DFT results

formula; space group; system; measured; method; computed direct gap E_g,dir [eV]
HfZrS₄; P2/m; two-dimensional crystal, 2-layer; -; HSEsol; 1.772
orthorhombic-I hafnia; -; -; HfO2 (monoclinic, P21/c): smallest direct gap = 5.61 eV (powder, 300 K, diffuse reflectance); hybrid DFT (HSE06); 5.639
orthorhombic perovskite lanthanum scandate (100) surface; -; film thickness 11.5 Å; bulk LaScO3 (Pnma): band gap = 6.0 eV (onset of optical conductivity); B3LYP; 5.258
HfSnO₄ (110) surface; I4₁md; film thickness 9.6 Å; -; HSE06@PBE; 4.119
ZrGeTe (100) surface; P4/nmm; film thickness 7.7 Å; -; DFT (r2SCAN); 0.363
WSSe; P-3m1; two-dimensional crystal, 3-layer; WSSe (alloy, P63/mmc): optical gap = 1.77 eV (1 layer, micro-photoluminescence peak); PBE0@PBE; 2.887
Ge₂SSe; Pmc2₁; two-dimensional crystal, 1 layer thick; bulk Ge2SSe (alloy, Pnma): smallest direct gap = 1.38 eV (polarised absorption and photoreflectance); r2SCAN+rVV10; 1.586
vacancy-ordered double perovskite Cs2SnCl6; Fm-3m; -; band gap = 3.9 eV (vacancy-ordered double perovskite); DFT-PBEsol; 2.600